First-principles data

At the HSE level, In₂ScYN₄ (space group P4mm) shows a frequency of the lowest Γ-point optical mode (negative values denote imaginary frequencies) of 108.2 1/cm.

At the GGA-PBEsol level, CaBaGe₄Se₁₀ (space group P1) shows a volume per atom of 27 A^3/atom.

At the r²SCAN level, Ru₂BaSb₂ (space group I4/mmm) shows a density of electronic states g(E) within roughly 0.2 eV on either side of the Fermi level of 0.335 states/eV per atom.

According to GGA-PBEsol, Zn₅Hg₂MgTe₈ (space group P3m1) has a c13 of 28.74 GPa, a c33 of 83.56 GPa, a c44 of 15.71 GPa, a ν_VRH of 0.320, an isotropic aggregate VP of 3.387 km/s and a transverse acoustic velocity vT in polycrystalline form of 1.741 km/s.

At the WC level, Sc3Al3PNO6 (space group Cm) (remark: doubtful: it includes the strain energy of another functional's geometry) shows a mixing enthalpy with respect to C2/m Sc₃Al₃N₂O₆ and C2/m Sc₃Al₃P₂O₆ of 32.15 meV per atom.

At the GGA-PBEsol level, In₃BP₃As (space group R3m) shows a frequency of the lowest Γ-point optical mode (negative values denote imaginary frequencies) of 36.93 1/cm.

At the rev-vdW-DF2 level, InCuPt₂ (space group Cmmm) shows a theoretical band gap of 0.0 eV.

According to SG4, CoIrTiGe (space group I4̄m2) has a c44 of 77.61 GPa and a ν_VRH of 0.354.

At the PET-OMat-S (machine-learned potential) level, PbSrBa₂Se₄ (space group P2/m) shows a volume per atom of 34 A^3/atom.

At the HSE06+BSE level, calcium peroxide (space group Cmcm) shows a binding energy of the first direct exciton of 2.717 eV.

According to DFT-LDA, Mg₂BaLi₂Ge₂ (space group R3̄m) has a density of electronic states g(E) within roughly 0.2 eV on either side of the Fermi level of 0.136 states/eV per atom.

At the r²SCAN level, BiSnAu (space group F4̄3m) shows a ΔHf of 0.0 eV/atom.

At the GGA-PBEsol level, HgMgS₂ (space group P3m1) shows a ΔHf of -0.8 eV/atom.

At the HSE level, GaTiAs (space group P4/nmm) shows a density of electronic states g(E) within roughly 0.2 eV on either side of the Fermi level of 0.549 states/eV per atom.

According to PET-OMat-S (machine-learned potential), Hf₄SbAs₃Bi₄ (space group I4mm) (remark: doubtful: the cell and its end members may not have kept one structure) has a mixing enthalpy with respect to P4/nmm HfAsBi and P4/nmm HfSbBi of 19.28 meV per atom.

According to HSE, Sc₅GdTeO₁₂ (space group P1) has an electron band mass of 1.19 m_0.

According to GGA-PBEsol, SnNaAs (space group R3m) has a frequency of the lowest Γ-point optical mode (negative values denote imaginary frequencies) of 92.59 1/cm.

At the DFT-LDA level, BaSrCu2Ga2 (space group P-3m1) shows a ΔHf of -0.2 eV/atom.

According to PET-OMAD-S (machine-learned potential), W₅Ti₃ (space group I4̄m2) has a c44 of 59.84 GPa, a ν_VRH of 0.370, an isotropic aggregate VP of 4.534 km/s, a transverse acoustic velocity vT in polycrystalline form of 2.061 km/s and an elastic Debye temperature θD of 276.8 K.

Experimentally, unstrained InBi (P4/nmm) has a volume of 29.88 Å³/atom (diffraction). At the HSE level, indium bismuthide (space group P4/nmm) (+2.4% isotropic strain within the (001) plane) shows a volume per atom of 31 A^3/atom.

According to r2SCAN+SOC, La₃N₂Se (space group C2/m) has a density of electronic states g(E) within roughly 0.4 eV on either side of the Fermi level of 0.247 states/eV per atom.

According to PET-OMAD-S (machine-learned potential), AlIr₂Mo (space group P4/mmm) (remark: without LO-TO splitting) has a highest optical phonon frequency at Γ of 369 1/cm.

At the GGA-PBEsol level, MoNbB₂ (space group Pmc2₁) shows a frequency of the lowest Γ-point optical mode (negative values denote imaginary frequencies) of 161.4 1/cm, an electron-phonon coupling parameter of 0.674 and a mean free path of electrons at 300 K of 4.929 nm.

At the rev-vdW-DF2 level, Pt₃WS₈ (space group P3̄m1) shows a theoretical band gap of 0.0 eV.

According to PET-MAD-S 1.6 (machine-learned potential), ZnPt₂Rh (space group P4/mmm) has a G_VRH of 76.80 GPa, a Young's modulus E in the Hill approximation of 205.7 GPa, a c11 of 277.3 GPa, a c12 of 197.1 GPa, a c13 of 175.5 GPa and a c33 of 269.5 GPa.

At the r²SCAN level, Mg2LaAgF8 (space group I4/mmm) shows a ΔHf of -3.4 eV/atom.

At the HSE level, Cd₃HgTe₄ (space group Amm2) (with the lattice vectors of HgZn₃Te₄) shows a mean NN distance of 2.701 Å and a ⟨dNN⟩ (Cd site, 4-fold coordination) of 2.711 Å.

According to vdW-DF-cx, AlGaSb₂ (space group Pmm2) (remark: doubtful: it includes the strain energy of another functional's geometry) has a ΔHf of -0.1 eV/atom.

According to HSE, AlMnV (space group I4mm) has a volume per atom of 12 A^3/atom.

At the DFT-LDA level, AlRbPH (space group P6₃mc) (+3% isotropic strain within the (0001) plane) shows an elastic strain energy of 11.95 meV per atom and a direction-averaged in-plane stress σip (positive for tension) of 3.150 GPa.

According to bond-order (force field), Zn₃Cd₂Te₅ (space group I4̄m2) has a G_VRH of 19.57 GPa, a Young's modulus E in the Hill approximation of 51.43 GPa, a c11 of 65.42 GPa, a c12 of 31.29 GPa, a c13 of 39.26 GPa and a c33 of 64.95 GPa.

At the HSE level, Hg₃ZnTe₄ (space group P4̄3m) shows a ΔHf of -0.4 eV/atom.